PtSbP (space group P213) by HSE06+D3 -> volume 18.0 Å³/atom
BaGe3 (space group P63/mmc) by DFT-PBEsol -> volume 24.6 Å³/atom
SrPdSi₃ (space group No. 129) by DFT-r2SCAN -> volume 18.6 Å³/atom
CuSe₂Br (space group No. 14) by HSE06+D3 -> volume 23.3 Å³/atom
AgBiP₂S₆ (space group No. 5) by DFT-HSE06 -> volume 26.4 Å³/atom; vs measured: AgBiP2S6 (P-1): volume = 21.67 Å³/atom (293 K, diffraction)
LiIn₂ (space group No. 216) by DFT-r2SCAN -> volume 25.0 Å³/atom
Ti₄TaMo₂In (space group No. 123), spin polarisation off by DFT-r2SCAN -> volume 17.1 Å³/atom
florenskyite (TiFeP) by DFT-PBE -> volume 12.3 Å³/atom
Li₂In₄S₅ (space group No. 164) by r2SCAN+rVV10 -> volume 23.7 Å³/atom
RbNi₂Se₃ (space group No. 166) by r2SCAN+rVV10 -> volume 23.4 Å³/atom
Rb₂LiGdCl₆ (space group No. 225) by r2SCAN+rVV10 -> volume 27.4 Å³/atom
Sc₂MoReC₄ (space group No. 187) by DFT-PBEsol -> volume 10.7 Å³/atom
KSb₂(PO₄)(SO₄)₂ (space group No. 2) by DFT-r2SCAN -> volume 14.3 Å³/atom
Ca₂AuPb (space group No. 123) by DFT-r2SCAN -> volume 26.5 Å³/atom
Li₄MoO₅ (space group No. 2) by DFT-HSE06 -> volume 8.8 Å³/atom; vs measured: volume = 8.91 Å³/atom (diffraction)
CsAgS (space group No. 63) by r2SCAN+rVV10 -> volume 32.0 Å³/atom
PbSnI₄ (space group No. 25) by rev-vdW-DF2 -> volume 42.5 Å³/atom
Hf₄MoPd (space group No. 123) by DFT-PBE -> volume 19.5 Å³/atom
LaO (space group P4/nmm) by vdW-DF3-opt2 -> volume 26.1 Å³/atom
La5Ge3C (space group P63/mcm) by DFT-PBEsol -> volume 26.1 Å³/atom
VMnCo₃Sn (space group No. 12) by DFT-r2SCAN -> volume 12.9 Å³/atom
RbBaCoF₆ (space group No. 216) by r2SCAN+U -> volume 15.0 Å³/atom
NiPtS₂ (space group No. 53) by DFT-r2SCAN -> volume 17.1 Å³/atom
Be₇TaO₉F (space group No. 17) by DFT-r2SCAN -> volume 8.0 Å³/atom
AgO₂ (space group No. 58) by DFT-r2SCAN -> volume 12.5 Å³/atom
Zr3Nb6Ge2C7 (space group R-3m) by DFT-r2SCAN -> volume 13.2 Å³/atom
Hf₃TiN₂Cl₄ (space group No. 156) by r2SCAN+rVV10 -> volume 16.8 Å³/atom
Cs₂CrSnBr₆ (space group No. 123) by r2SCAN+rVV10 -> volume 34.0 Å³/atom
RbMgSF (space group No. 63) by r2SCAN+rVV10 -> volume 22.5 Å³/atom
Na₃LiW₂O₈ (space group No. 1) by DFT-r2SCAN -> volume 12.3 Å³/atom
Zr3Re2In (space group P4/mmm) by DFT-r2SCAN -> volume 19.3 Å³/atom
Ra₄AuHg₂Tl (space group No. 166) by DFT-r2SCAN -> volume 38.7 Å³/atom